First-principles data

* AgAuTi<sub>6</sub> (Fm-3m), neutral Ag-on-Ti antisite defect, 32-atom simulation cell: PBE (remark: doubtful) net magnetic moment of the simulation cell (spin only) 1.948 μB
* ordered Ta<sub>0.75</sub>Nb<sub>0.25</sub>C (P-6m2), neutral Nb vacancy, 32-atom supercell, referenced to the pure elements: PET-MAD-S 1.6 (machine-learned potential) formation energy 4.96 eV
* anatase-type O<sub>2</sub>Zr: SevenNet-0 (machine-learned potential) volume 14.9 Å^3/atom; vs observed: O2Zr (P21/c): volume = 11.70 Å³/atom (diffraction)
* GeMn<sub>3</sub> (P6<sub>3</sub>/mmc), neutral Mn vacancy, 24-atom simulation cell: SCAN density of states within about 0.4 eV of the Fermi energy 0.670 states/eV per atom, spin polarization near the Fermi level -2.40 %, net magnetic moment of the simulation cell (spin only) 33 μB, largest on-site spin moment 2.874 μB
* SnGe3 (C2/m), (001) surface, 21.5 Å film, hydrogen-capped: r²SCAN work function φ 4.08 eV
* AsPTe<sub>2</sub>Th<sub>2</sub> (P-4m2): r²SCAN bulk modulus 78 GPa
* AlBN2 (Pmc21), Si substituting for B, 1 in 16: r²SCAN energy of substitution 1.57 eV
* N<sub>2</sub>SiZn (R-3m), (11-20)-oriented surface, thickness t = 8.5 Å: HSE06@PBE electron affinity 3.74 eV
* ordered Ta<sub>0.25</sub>Nb<sub>0.75</sub>P (C2): PBE average nearest-neighbor distance around Nb (CN = 6) 2.544 Å, average nearest-neighbor distance around Ta (CN = 6) 2.543 Å
* Ge<sub>2</sub>Sb<sub>4</sub>Se<sub>3</sub>Te<sub>5</sub> (Cm): rev-vdW-DF2 (remark: doubtful) electron effective mass m* 0.14 m0
* Lu<sub>2</sub>NbO<sub>16</sub>Si<sub>4</sub>Ta (P-4m2), neutral O vacancy (site 1 of 4), 24-atom supercell, referenced to the pure elements: rSCAN (remark: doubtful: it includes the strain energy of another functional's geometry) formation energy 5.78 eV
* GeO<sub>8</sub>SiZr<sub>2</sub> (I-4): rigid-ion Morse (force field) volume 10.2 Å^3/atom